Ru in Fm-3m, no. 225 | GGA-PBEsol | mean density of states in a window of roughly ±0.2 eV centred on EF: 1.049 states/eV per atom | mean carrier speed at the Fermi energy: 6.937 10⁵ m/s | Hill-averaged shear modulus GH: 199.9 GPa | E_VRH: 502.0 GPa | stiffness matrix element C11: 516.0 GPa | stiffness matrix element C12: 255.2 GPa [measured: Ru (P63/mmc): Young's modulus = 475.8 GPa (single crystal, Hill average of measured single-crystal constants); Ru (hcp, P63/mmc): shear modulus = 171 GPa (298 K, approximate)]
AlBSb2 in P3m1, no. 156 | GGA-PBEsol | mean density of states in a window of roughly ±0.2 eV centred on EF: 0.113 states/eV per atom